Simulation summary

HSE06 predicts that Mg2HF3 [C2/m] has a calculated bandgap of 6.07 eV. PBE predicts that orthorhombic TiFe [Cmmm] has a magnetic moment per atom of 0.14 μB/atom. r²SCAN predicts that monoclinic KBPO<sub>4</sub>F [Cc] has a calculated bandgap of 7.25 eV. r²SCAN+U+rVV10 gives RbFeCl4 [#9] a calculated bandgap of 2.74 eV. r²SCAN+rVV10 predicts that trigonal RhSCl [P3m1] has a density ρ of 4.93 g/cm^3, a decomposition energy (negative if stable) of -11 meV atom⁻¹ and a cohesive energy per atom of 4.19 eV per atom. r²SCAN gives orthorhombic Ca<sub>2</sub>Ir<sub>6</sub>Pt<sub>3</sub>B<sub>6</sub> [C222] a magnetic moment per atom of 0.00 μB/atom. r²SCAN predicts that monoclinic Sc<sub>2</sub>CoGe<sub>2</sub> [C2/m] has a density ρ of 5.75 g/cm^3, a decomposition energy (negative if stable) of 5 meV atom⁻¹, a cohesive energy per atom of 4.87 eV per atom and a density of states at the Fermi level of 0.57 per eV per atom. r²SCAN gives monoclinic Sr<sub>2</sub>PdGe<sub>2</sub>O<sub>7</sub> [C2/c] a calculated bandgap of 1.69 eV. r²SCAN predicts that hexagonal ScBC [P6<sub>3</sub>/mmc] has an atomic volume of 8.9 A^3/atom. r²SCAN predicts that triclinic MnPt(CN)<sub>3</sub> [P-1] has a maximum local magnetic moment of 4.02 μB, a saturation magnetic polarisation J<sub>s</sub> of 0.00 T and an energy change from FM to the most stable non-FM ordering of -19 meV per magnetic atom. r²SCAN predicts that SrZn2Sn2 [P4/nmm] has a density ρ of 6.21 g/cm^3, a decomposition energy (negative if stable) of -1 meV atom⁻¹, a cohesive energy per atom of 2.65 eV per atom and a density of states at the Fermi level of 0.21 per eV per atom. r²SCAN+rVV10 gives orthorhombic K<sub>2</sub>Ag<sub>2</sub>GeSe<sub>4</sub> [Fddd] an atomic volume of 27.2 A^3/atom. a test of r²SCAN's magnetic order (no splitting calculated) predicts that Mn2GeO6 [P21] has an average altermagnetic splitting ⟨ΔE⟩ from HSE06 of 0.000 eV. r²SCAN+D4 gives monoclinic Hg<sub>3</sub>(HF<sub>2</sub>)F [C2/m] an E<sub>f</sub> of -1.19 eV per atom. r²SCAN gives TiMn6Sn5Ge [P6mm] a density ρ of 7.40 g/cm^3, a decomposition energy (negative if stable) of 116 meV atom⁻¹, a cohesive energy per atom of 3.46 eV per atom and a density of states at the Fermi level of 0.70 per eV per atom. HSE06 predicts that monoclinic Sr<sub>2</sub>LuTa<sub>3</sub>O<sub>11</sub> [P2<sub>1</sub>/m] has an E<sub>f</sub> of -3.19 eV per atom. r²SCAN+U gives trigonal VTeCl<sub>6</sub> [P-31m] an atomic volume of 29.3 A^3/atom. r²SCAN predicts that monoclinic ordered NaFeSe<sub>0.5</sub>S<sub>1.5</sub> [P2<sub>1</sub>] has a density ρ of 2.89 g/cm^3, a decomposition energy (negative if stable) of 2 meV atom⁻¹ and a cohesive energy per atom of 3.74 eV per atom. As measured, KCrO2 (R-3m) has a volume of 11.97 Å³/atom (diffraction). r²SCAN+U gives cubic potassium chromite (KCrO<sub>2</sub>) [Fd-3m] an atomic volume of 11.9 A^3/atom. r²SCAN+rVV10 predicts that Ca2CrOsO6 [R-3] has an E<sub>f</sub> of -2.47 eV per atom. r²SCAN, harmonic predicts that β-lithium nitride has a lowest Γ-point optical phonon frequency (r2SCAN, negative if imaginary) of 237 cm-1, an ω<sub>max</sub>(Γ) (r2SCAN, no LO-TO splitting) of 628 cm-1, a DFT (r2SCAN) frequency of the lowest-lying period-doubling lattice mode (imaginary taken as negative) of 81 cm-1, a r2SCAN most negative phonon frequency (0 if no imaginary modes) of -68 cm-1 and a highest lattice vibrational frequency from the r2SCAN meta-GGA of 706 cm-1. Experiment gives MnO (Fm-3m) an ordered moment of 4.58 μB (for Mn). r²SCAN+U gives hexagonal manganese(II) oxide (MnO) [P-6m2] a maximum local magnetic moment of 4.25 μB, a saturation magnetic polarisation J<sub>s</sub> of 0.00 T and an energy change from FM to the most stable non-FM ordering of -98 meV per magnetic atom. In the lab, Tl2SiF6 (Fm-3m) shows a density of 5.72 g/cm³. r²SCAN gives cubic thallium hexafluorosilicate (Tl<sub>2</sub>SiF<sub>6</sub>) [Fm-3m] a density ρ of 6.08 g/cm^3, a decomposition energy (negative if stable) of -53 meV atom⁻¹ and a cohesive energy per atom of 4.44 eV per atom. PBE predicts that orthorhombic TiFeAl [Cmcm] has an E<sub>f</sub> of -0.38 eV per atom. r²SCAN+rVV10 predicts that orthorhombic Li<sub>2</sub>CuN [Cmcm] has an atomic volume of 10.4 A^3/atom. r²SCAN gives monoclinic PdVBr<sub>4</sub> [P2/m] an E<sub>f</sub> of -0.85 eV per atom. r²SCAN+rVV10 predicts that rhombohedral KNbV<sub>2</sub>O<sub>8</sub> [R-3m] has an E<sub>f</sub> of -2.61 eV per atom. HSE06 predicts that orthorhombic K<sub>2</sub>AgSb [Cmcm] has a calculated minimum direct band gap of 1.95 eV. In experiments on BeB2 (phase not stated), the formation enthalpy is -15.5 kcal/mol (298 K). PBE gives rhombohedral beryllium diboride (BeB<sub>2</sub>) [R3m] an E<sub>f</sub> of -0.02 eV per atom. As measured, Co9Se8 (Fm-3m) has a formation enthalpy of -617.6 kJ/mol (298.15 K, direct synthesis calorimetry). r²SCAN gives pentlandite-type Co<sub>9</sub>Se<sub>8</sub> an E<sub>f</sub> of -0.20 eV per atom. HSE06 predicts that tetragonal Ca<sub>2</sub>ZnWO<sub>6</sub> [I4/m] has a calculated minimum direct band gap of 4.72 eV, a density ρ of 6.01 g/cm^3 and a decomposition energy (negative if stable) of 76 meV atom⁻¹. r²SCAN predicts that ScCo2In [Fm-3m] has a shear modulus G of 75 GPa and a tensile modulus of 181 GPa.